Computed values

Task: estimate the HSEsol+SOC result for monoclinic CdBaLi₂Sb₂ (C2/m) (remark: doubtful: this method may have relaxed the cell to another structure than the given one).
Answer: volume 26 Å³/atom

Task: estimate the SOGGA11 result for tetragonal WZn₂MgN₄ (I4̄2m).
Answer: volume 12 Å³/atom

Task: estimate the DFT-LDA result for tetragonal YOF.
Answer: volume 13 Å³/atom
In experiments on YOF (R-3m), the volume is 13.10 Å³/atom (diffraction).

Q: What does GGA-PBEsol give for rhombohedral V₂O₃ (-3.6% biaxial strain in the (10-10) plane) (remark: doubtful)?
A: The volume is 9 Å³/atom.
In experiments on unstrained V2O3 (R-3c), the volume is 9.91 Å³/atom (diffraction).

Q: What does r²SCAN give for orthorhombic PdV (Pmma)?
A: The volume is 14 Å³/atom.

Task: estimate the DFT-LDA result for rhombohedral VTi₂C₂ (R3̄m).
Answer: volume 11 Å³/atom

Task: estimate the BEEF-vdW result for monoclinic BiCd₃I₃ (Pm).
Answer: volume 46 Å³/atom

Task: estimate the HSEsol result for hexagonal Al₃PdIr₂Zr₃ (P6̄2m).
Answer: volume 17 Å³/atom

Q: What does PET-OMat-S (machine-learned potential) give for AuIn4 (Ccce)?
A: The volume is 26 Å³/atom.

Q: What does LDA+SOC give for cubic InCuZnZr (F4̄3m)?
A: The volume is 16 Å³/atom.

Task: estimate the r2SCAN+D3(BJ) result for orthorhombic ZrLaNO₂ (I2₁2₁2₁).
Answer: volume 14 Å³/atom

Q: What does r²SCAN give for hexagonal InHf₄C₂As (P6̄m2)?
A: The volume is 17 Å³/atom.